According to PBEsol, hexagonal PdPtAu2 (P-6m2) (superlattice with 2/2 periodicity) has a heat of formation of 0.0 eV atom⁻¹. According to r²SCAN, SrSeO3 (P21/m) has a V/N of 15 Å3/atom. Measurements on it find a volume of 15.29 Å³/atom (295 K, diffraction). At the PBEsol level, rhombohedral CoNiSi2Ge2 (R3m) (superlattice with 2/2 periodicity) shows a V/N of 14 Å3/atom. At the r2SCAN+rVV10 level, an atomically thin sheet of Ga2SeS (bilayer, parallel stacking, S over Se) (remark: doubtful) shows an ionization energy of 5.9 eV. According to PET-OMAD-S (machine-learned potential), orthorhombic CdHgAs4 (F222) (superlattice with 1/1 periodicity) has a Debye temperature (elastic) of 179.1 K. According to r²SCAN, an atomically thin sheet of NbS2 (niobium disulfide) (bilayer, 180° twist, S on top of S) has a density of states within about 0.2 eV of the Fermi energy of 0.840 states/eV per atom. At the PBEsol level, orthorhombic Pd2GeSi (Pmc21) shows a density of states within about 0.4 eV of the Fermi energy of 0.269 states/eV per atom. According to PBE, Cs2LiBi (Cmcm) has a V/N of 47 Å3/atom. At the PBE level, cubic CaZrIr4 (F-43m) (superlattice with 1/1 periodicity) (remark: doubtful: it includes the strain energy of another functional's geometry) shows a heat of formation of -0.5 eV atom⁻¹. At the r²SCAN level, face-centered cubic ruthenium shows a density of states within about 0.4 eV of the Fermi energy of 1.039 states/eV per atom, a Drude ħω_p (rms average over x, y and z) of 10.73 eV and a direction-averaged ρλ of 3.518 10⁻¹⁶ Ω m². As measured, Ru (P63/mmc) has a product of resistivity and mean free path of 5.06 10⁻¹⁶ Ω m² (film, by Fuchs' model, Fuchs-Sondheimer fit of resistivity against thickness). At the PET-MAD-S 1.6 (machine-learned potential) level, matlockite-type BaFBr (P4/nmm) shows a V/N of 26 Å3/atom. Experiment gives BaFBr (P4/nmm) a volume of 25.20 Å³/atom (diffraction). According to PBE+D3(BJ), a sheet of SnSiCS (two layers, parallel, Sn over Sn) has an interlayer binding energy of the bilayer of 0.319 J m⁻².